* Ag2SnS2Te (Cmc21), (100) surface, 18.4 Å film: DFT-HSE06 ionization potential (IP) 5.78 eV
* yttrium hexaboride (Pm-3m), K-for-Y substitution, 1 in every 4 substituted: r²SCAN+rVV10 density of electronic states g(E) within roughly 0.4 eV on either side of the Fermi level 0.084 states/eV per atom
* M'-yttrium tantalate (P2/c), Pb-for-Y substitution, 1 in every 4 substituted: DFT-HSE06 calculated largest gap near E_F 3.252 eV, calculated energy separation between the highest filled and lowest empty states 0.000 eV; vs measured: YTaO4 (P2/c): optical gap 5.1 eV (at an unstated temperature, from absorption and luminescence, on a powder)
* MgCrGaS4 (Imma), neutral Ga-on-Cr antisite, 28-atom cell: evGW0@r²SCAN calculated largest gap near E_F 2.098 eV, calculated energy separation between the highest filled and lowest empty states 2.098 eV
* Nb5In2 (C2/m), (100) surface, 14.9 Å film: DFT-PBEsol γ_surf 2.10 J m⁻²
* GaAlN2 (Cm): PBEsol+D3 calculated band gap 2.98 eV
* AgNaC2 (P4/mmm), (110) facet, 10.5 Å thick film: DFT-HSE06 calculated band gap 2.77 eV
* BiCuBaSe3 (P21/m): HSEsol calculated minimum direct band gap 1.467 eV
* Ti3Mo2Zn, (101) film, about 9 Å thick ({310} on the underlying cubic axes), with Nb for the outermost Ti: DFT-PBEsol density of electronic states g(E) within roughly 0.2 eV on either side of the Fermi level 1.105 states/eV per atom
* Mg2NiAg (Fm-3m), neutral Ag vacancy, 32-atom cell: DFT (LDA) density of electronic states g(E) within roughly 0.4 eV on either side of the Fermi level 0.408 states/eV per atom
* molybdenum diarsenide (C2/m), (010) facet, 9.8 Å thick film: DFT-PBEsol density of electronic states g(E) within roughly 0.2 eV on either side of the Fermi level 0.539 states/eV per atom
* In4Ag (I4/m): DFT-PBEsol softest optical mode frequency at q = 0 (negative if unstable) 18.02 cm-1
* Al2ZrSi (I4/mmm), Sn-for-Al substitution, 1 in every 18 substituted: DFT-HSE06 density of electronic states g(E) within roughly 0.4 eV on either side of the Fermi level 0.299 states/eV per atom
* Al4Si (I4/m), (101) facet, 13.5 Å thick film: PET-MAD-S 1.6 (machine-learned potential) γ_surf 1.00 J m⁻²
* Ca2SrTe3 (Immm), (010) facet, 6.4 Å thick film: HSE03 electron affinity (EA) 2.49 eV
* wurtzite aluminum nitride: r²SCAN50 calculated largest gap near E_F 8.663 eV, calculated energy separation between the highest filled and lowest empty states 8.663 eV; vs measured: band gap 6.2 eV (wurtzite, 298 K)